Calculated properties

HSE06, corrected for spin-orbit coupling run on K2WO4 (potassium wolframate) (space group C2/m, no. 12) finished: formation enthalpy = -2.2 eV/atom [observed: formation enthalpy = -1510.3 kJ/mol, or -2.2362 eV/atom]
OFR2 run on chalcopyrite cadmium germanium diphosphide (space group I-42d, no. 122) finished: cell volume per atom = 22 Å³ per atom [observed: volume = 22.15 Å³/atom (diffraction)]
r2SCANh run on GaGd4SbS9 (space group Aea2, no. 41) finished: lattice parameter along the a axis = 13.591 angstrom, unit-cell parameter b = 13.990 angstrom, unit cell dimension c = 14.236 angstrom [observed: a = 13.573, b = 13.896, c = 14.098 Å (293 K, diffraction, on the paper's own axes)]
r2SCAN0 run on Eu (europium) (space group Im-3m, no. 229) finished: Debye temperature (Θ_D) = 131 K [observed: Eu (phase not stated): Debye temperature = 118 K (low-temperature limit (0 K))]
DFT-PBEsol run on ilmenite NiTiO3 (space group R-3) finished: low-frequency dielectric constant = 26 [observed: static permittivity = 14.83 (powder, 0 K, capacitance at 1 kHz)]
r2SCAN0 run on rock-salt CaSe (space group Fm-3m) finished: formation enthalpy = -2.4 eV/atom [observed: formation enthalpy = -368.2 kJ/mol (single crystal, 298 K)]
vdW-DF2 run on austenitic GaMnNi2 finished: lattice parameter along the a axis = 5.954 angstrom [observed: a = 5.82 Å (L2_1 Heusler, austenite, above martensitic transformation, approximate, neutron diffraction)]
r2SCAN+rVV10 run on TaMn2 (space group P63/mmc) finished: lattice parameter along the a axis = 4.940 angstrom, unit cell dimension c = 7.955 angstrom [observed: a = 4.86, c = 7.94 Å (MgZn2 type (C14))]
optB88-vdW run on IrAs3 (iridium triarsenide) (space group Im-3, no. 204) finished: lattice parameter along the a axis = 8.598 angstrom [observed: a = 8.467 Å]
HSE06+D3 run on Be4B (space group P4/nmm) finished: formation enthalpy = 0.0 eV/atom [observed: formation enthalpy = -18.8 kcal/mol, or -0.163 eV/atom (298 K)]
DD-RSH-CAM run on rock-salt NaF (space group Fm-3m), on the r2SCAN structure finished: calculated bandgap energy = 13.7 eV [observed: band gap = 11.5 eV]
revPBE+D3 run on A15 V3Ga (space group Pm-3n) finished: longitudinal wave velocity v_l = 5.78 km s⁻¹, v_T = 2.21 km s⁻¹, Debye temperature (Θ_D) = 315 K [observed: Debye temperature = 310 K (0 K, calorimetric, argon-quenched from 1250 °C)]
RPBE run on fergusonite samarium orthoniobate finished: cell volume per atom = 14 Å³ per atom
BEEF-vdW run on hcp zinc metal (space group P6_3/mmc, no. 194) finished: cell volume per atom = 16 Å³ per atom [observed: volume = 15.21 Å³/atom (diffraction)]
DFT (r2SCAN) run on Heusler Co2TiSn (space group Fm-3m) finished: Ti spin moment = 0.24 μB
PBEsol, Reuss's bound at 300 K, on the crystal relaxed again in that run on rock-salt potassium bromide finished: bulk modulus B_0 = 13 GPa [observed: bulk modulus = 14.8 GPa]
OFR2 run on RhCeAs (space group Pnma, no. 62) finished: cell volume per atom = 20 Å³ per atom [observed: volume = 19.92 Å³/atom (diffraction)]
r2SCAN0 run on NaMgF3 (space group Pnma) finished: formation enthalpy = -3.6 eV/atom [observed: formation enthalpy = -1716 kJ/mol (298 K)]
revPBE+D3 run on Heusler MnRu2Si finished: formation enthalpy = -0.6 eV/atom
r2SCAN+D3 run on α-SnSe (space group Pnma) finished: cell volume per atom = 27 Å³ per atom [observed: SnSe (Fm-3m): volume = 27.27 Å³/atom (diffraction)]
r2SCAN0 run on Nb4Ba5O15 (space group P-3m1, no. 164) finished: cell volume per atom = 14 Å³ per atom [observed: volume = 14.28 Å³/atom (298 K, diffraction)]
revPBE+D3 run on erbium ferrite orthoferrite finished: low-frequency dielectric constant = 46
DFT-PBEsol run on rhombohedral KIO3 (space group R3m) finished: cell volume per atom = 17 Å³ per atom [observed: KIO3 (P1): volume = 17.76 Å³/atom (diffraction)]
HSEsol run on MgFe2O4 (space group Imma) finished: high-frequency dielectric constant = 4.76
r2SCAN0 run on In3Gd (space group Pm-3m, no. 221) finished: Gd spin moment = 7.23 μB
r2SCAN+D3 run on InP (indium(III) phosphide) finished: lattice parameter along the a axis = 5.881 angstrom [observed: a = 5.87 Å (300 K)]
DFT-PBE run on In5CoCe (space group P4/mmm, no. 123) finished: cell volume per atom = 23 Å³ per atom [observed: volume = 22.80 Å³/atom (diffraction)]
DFT (LDA) run on orthorhombic perovskite calcium zirconium oxide finished: bulk modulus B_0 = 173 GPa [observed: bulk modulus = 154 GPa (high-pressure diffraction)]
r2SCAN+rVV10 run on PbF2 (lead difluoride) (space group Fm-3m, no. 225) finished: energy of cohesion = 4.20 eV/atom [observed: PbF2 (phase not stated): cohesive energy = 3.51 eV per atom (heats of formation)]
DD-RSH-CAM run on bixbyite-type thulium sesquisulfide, r²SCAN-relaxed geometry (remark: 4f levels left out) finished: calculated bandgap energy = 3.7 eV [observed: Tm2S3 (cubic): band gap = 2.43 eV]
r2SCANh run on Li2GeO3 (lithium metagermanate) (space group Cmc2_1, no. 36) finished: elastic stiffness c33 = 143 GPa, elastic stiffness c44 = 57.9 GPa, elastic stiffness c66 = 38.7 GPa
HSEsol run on B1 samarium(II) telluride, 4f in valence finished: total magnetic moment per atom = 3.0 Bohr magnetons per atom